Simulation summary

rutile-type ruthenium dioxide, biaxial ε$_∥$ = -0.75%, (001) plane
functional: PET-OMat-S (machine-learned potential)
remark: without LO-TO splitting
highest zone-center phonon: 693 cm⁻¹
lab value: unstrained RuO2 (rutile, P42/mnm): highest zone-centre phonon 716 cm⁻¹ (single crystal, B2g, highest of Raman-active modes only, Raman scattering)

MgCd$_4$Te$_5$ (space group I$\bar{4}$m2, No. 119)
functional: DFT (PBEsol)
hole mass (harmonic mean over directions): 0.199 m_e
shear modulus (Hill average): 13.55 GPa
Young's modulus (Hill average): 36.55 GPa
elastic constant C11: 62.44 GPa
elastic constant C12: 24.00 GPa

RbLi5Bi2 (space group P3m1)
functional: PET-OMat-S+D3(BJ) (machine-learned potential)
formation energy: -0.46 eV per atom

La$_6$InAgZn$_4$ (space group I4/mmm, No. 139)
functional: HSE12
volume: 28.0 Å³ per atom

Cd$_2$GeSiN$_4$ (space group I$\bar{4}$, No. 82), keeping the Zn$_2$GeSiN$_4$ lattice
functional: HSE06 hybrid DFT
theoretical band gap: 3.28 eV

Sn$_4$TiS$_4$Se$_6$ (space group P3m1, No. 156), at a pressure of 4 GPa
functional: CHGNet 0.3.0+D3(BJ) (machine-learned potential)
volume: 21.1 Å³ per atom

Ta$_2$PdRu$_5$Si$_4$ (space group I4/mmm, No. 139)
functional: HISS
theoretical band gap: 0.00 eV

RbGaGeBr$_6$ (space group P312, No. 149)
functional: r2SCAN meta-GGA
remark: doubtful: two programs disagree under PBEsol
hole mass (harmonic mean over directions): 4.176 m_e

Ti2MoSi6 (space group C222)
functional: DFT (PBEsol)
volume: 13.6 Å³ per atom

Al$_5$NAs$_4$ (space group Imm2, No. 44)
functional: vdW-DF-C09
volume: 20.2 Å³ per atom

paraelectric barium aluminate, uniaxial [1$\bar{1}$00] strain of -1.5%
functional: rigid-ion Morse (force field)
energy relative to the unstrained cell: 0.743 meV/atom
uniaxial stress, positive in tension: -1.099 GPa

Ga$_2$AlN$_3$ (space group Imm2, No. 44), biaxial ε$_∥$ = +1%, (001) plane
functional: r2SCAN meta-GGA
lattice constant a: 3.185 Å
lattice constant b: 9.557 Å
lattice constant c: 4.407 Å
density: 5.160 g/cm³
mean distance to the nearest neighbour: 1.913 Å
shortest distance from Al to its first shell of neighbours: 1.889 Å

LiAgGa2Te4 (space group I-4)
functional: MACE-MPA-0 (machine-learned potential)
elastic constant C44: 18.74 GPa
Poisson's ratio (Hill average): 0.308
longitudinal speed of sound in a polycrystal: 3.046 km/s
transverse speed of sound in a polycrystal: 1.604 km/s
elastic Debye temperature: 169.7 K

Ti$_4$AuAg (space group P4/mmm, No. 123)
functional: r2SCAN+SOC
formation energy: -0.23 eV per atom

CsSnAlF$_6$ (space group P1, No. 1)
functional: HSE06 hybrid DFT
theoretical smallest direct gap: 6.149 eV

β-tin, uniaxial [001] strain of +1%
functional: DFT (PBEsol)
volume: 27.0 Å³ per atom
lab value: unstrained Sn (I41/amd): volume 27.05 Å³/atom (diffraction)

Mg$_3$HfZr$_2$Ir$_3$Al$_3$ (space group Imm2, No. 44)
functional: DFT (PBEsol)
remark: doubtful
hole mass (harmonic mean over directions): 0.622 m_e

TaVWRu (space group P4mm, No. 99), uniaxial [110] strain of -4.5%
functional: HSE06 hybrid DFT
volume: 14.8 Å³ per atom

MgHgSe$_2$ (space group I$\bar{4}$2d, No. 122), uniaxial [001] strain of -1%
functional: r2SCAN meta-GGA
energy relative to the unstrained cell: 0.214 meV/atom
uniaxial stress, positive in tension: -0.245 GPa

orthorhombic strontium zirconate (space group Pnma, No. 62), +2.25% [010]/[100] shear strain
functional: PET-MAD-S 1.6 (machine-learned potential)
energy relative to the unstrained cell: 2.005 meV/atom
shear stress: 2.052 GPa

CsInBr$_2$ (space group R$\bar{3}$m, No. 166), biaxial ε$_∥$ = +1.5%, (0001) plane
functional: B1WC
theoretical band gap: 3.29 eV

Cd$_3$Mg$_2$S$_3$Se$_2$ (space group R3m, No. 160)
functional: r2SCAN meta-GGA
formation energy: -1.09 eV per atom

CaPdF$_6$ (space group Fm$\bar{3}$m, No. 225)
functional: DFT (PBEsol)
shear modulus (Hill average): 22.15 GPa
Young's modulus (Hill average): 59.23 GPa
elastic constant C11: 152.7 GPa
elastic constant C12: 14.50 GPa
elastic constant C44: 7.75 GPa

Be$_2$RuH$_6$ (space group Fm$\bar{3}$m, No. 225)
functional: PET-OMAD-S (machine-learned potential)
shear modulus (Hill average): 45.33 GPa
Young's modulus (Hill average): 119.6 GPa
elastic constant C11: 164.6 GPa
elastic constant C12: 83.57 GPa
elastic constant C44: 48.84 GPa
Poisson's ratio (Hill average): 0.320